SevenNet-l3i5 (machine-learned potential) predicts that ScGeSe$_2$I (space group I$\bar{4}$m2, No. 119) (biaxial ε$_∥$ = -2.4%, (001) plane) has an average volume per atom of 30.3 Å3/atom. DFT (PBE) predicts that α-PbO2-type SnO$_2$ (space group Pbcn, No. 60) has an average volume per atom of 12.3 Å3/atom. In the lab, SnO2 (P42/mnm) shows a volume of 11.92 Å³/atom (diffraction). PET-MAD-S 1.6+D3(BJ) (machine-learned potential) predicts that Cu$_2$Al$_2$Se$_3$Te (space group C2, No. 5) has an average volume per atom of 22.6 Å3/atom. PET-OMat-S (machine-learned potential) predicts that Hf$_5$C$_2$N$_3$ (space group I4/mmm, No. 139) (uniaxial strain ε = -2.4% along [001]) has an average volume per atom of 11.8 Å3/atom. SCAN predicts that LiF$_2$H (space group R$\bar{3}$m, No. 166) (biaxial ε$_∥$ = -1%, (0001) plane) has an average volume per atom of 8.0 Å3/atom. PET-OMat-S (machine-learned potential) gives CoNiSnSi (space group P4mm, No. 99) (biaxial ε$_∥$ = -1%, (001) plane) an average volume per atom of 14.0 Å3/atom. PET-OMat-S (machine-learned potential) predicts that TaW2CN2 (space group P3m1) has an average volume per atom of 10.7 Å3/atom. vdW-DF-cx gives AlBNSb (space group P$\bar{6}$m2, No. 187) an average volume per atom of 16.5 Å3/atom. PET-MAD-S 1.6 (machine-learned potential) gives InGa$_2$N$_2$As (space group P3m1, No. 156) (biaxial ε$_∥$ = -3%, (11$\bar{2}$0) plane) an average volume per atom of 15.7 Å3/atom. DFT (PBEsol) predicts that GaScAl$_2$O$_6$ (space group R3, No. 146) (biaxial ε$_∥$ = +2%, (0001) plane) has an average volume per atom of 9.7 Å3/atom. PET-MAD-S 1.6 (machine-learned potential) predicts that TiTaGe$_2$Si$_2$ (space group F222, No. 22) has an average volume per atom of 15.0 Å3/atom. MACE-MPA-0 (machine-learned potential) predicts that MgSiO$_3$ (space group Pbcn, No. 60) (biaxial ε$_∥$ = -3%, (010) plane) has an average volume per atom of 10.8 Å3/atom. In experiments on unstrained MgSiO3 (Pbcn), the volume is 11.19 Å³/atom (diffraction). MACE-MPA-0 (machine-learned potential) gives ZrGe2O6 (space group C222) an average volume per atom of 19.9 Å3/atom. PET-MAD-S 1.6 (machine-learned potential) gives MgGePBi (space group R3m, No. 160) (at p = 8 GPa) an average volume per atom of 22.6 Å3/atom. PBE+D2 predicts that AlBNP (space group P$\bar{6}$m2, No. 187) has an average volume per atom of 13.9 Å3/atom. DFT-LDA predicts that YScAl$_2$N$_4$ (space group P2/m, No. 10) has an average volume per atom of 10.3 Å3/atom. rev-vdW-DF2 predicts that Pb$_2$SiC (space group P$\bar{6}$m2, No. 187) (remark: doubtful: it relaxed to a cell whose proportions differ from the given one's by over 8%) has an average volume per atom of 27.4 Å3/atom. DFT-LDA gives PbGe$_3$ (space group R3m, No. 160) an average volume per atom of 25.5 Å3/atom. SevenNet-l3i5 (machine-learned potential) predicts that MgMnSe$_2$ (space group P$\bar{4}$m2, No. 115) has an average volume per atom of 26.6 Å3/atom. MACE-MPA-0 (machine-learned potential) gives Pd$_8$In$_3$Bi (space group P$\bar{6}$m2, No. 187) an average volume per atom of 17.8 Å3/atom. DFT (PBE) gives AuZn$_2$Sn$_2$ (space group Ccc2, No. 37) an average volume per atom of 22.1 Å3/atom. SevenNet-0 (machine-learned potential) predicts that orthorhombic NiGe (space group Pnma, No. 62) (biaxial ε$_∥$ = +2%, (001) plane) has an average volume per atom of 13.7 Å3/atom. Experimentally, unstrained NiGe (Pnma) has a volume of 13.40 Å³/atom (diffraction). PET-OMat-S+D3(BJ) (machine-learned potential) gives In$_2$TeSe (space group R3m, No. 160) (at p = 2 GPa) an average volume per atom of 30.1 Å3/atom. DFT (PBEsol) gives YBi2 (space group Cmce) an average volume per atom of 29.2 Å3/atom. DFT (PBEsol) gives NiZn5O6 (space group P3m1) (+1% biaxial strain in the (0001) plane) an average volume per atom of 11.8 Å3/atom. DFT (PBE) gives YNbO$_2$S$_2$ (space group P$\bar{4}$m2, No. 115) an average volume per atom of 16.8 Å3/atom. MACE-MPA-0 (machine-learned potential) gives 14H-SiC (space group P3m1, No. 156) (biaxial ε$_∥$ = -1.5%, (10$\bar{1}$0) plane) an average volume per atom of 10.3 Å3/atom. In experiments on unstrained SiC (P3m1), the volume is 10.35 Å³/atom (diffraction). DFT (PBEsol) gives Pt$_3$NiGe$_2$Si$_2$ (space group Pm, No. 6) (uniaxial strain ε = +2.4% along [001]) an average volume per atom of 15.0 Å3/atom. PET-OMat-S (machine-learned potential) gives perovskite-type RbNbO$_3$ (space group Amm2, No. 38) (biaxial ε$_∥$ = -3%, (001) plane) an average volume per atom of 14.1 Å3/atom. Experimentally, unstrained RbNbO3 (Amm2) has a volume of 13.63 Å³/atom (300 K, diffraction). SevenNet-0 (machine-learned potential) predicts that Al4P2AsSb (space group P-42m) has an average volume per atom of 23.3 Å3/atom. DFT (PBE) gives TaNbC$_2$ (space group R$\bar{3}$m, No. 166) (biaxial ε$_∥$ = +1.2%, (0001) plane) an average volume per atom of 11.4 Å3/atom. MACE-MPA-0 (machine-learned potential) predicts that Sr$_2$Mn$_2$O$_5$ (space group Pbam, No. 55) (biaxial ε$_∥$ = -1.5%, (010) plane) (remark: not the ground state) has an average volume per atom of 13.1 Å3/atom. Experimentally, unstrained Sr2Mn2O5 (Pbam) has a volume of 12.58 Å³/atom (diffraction).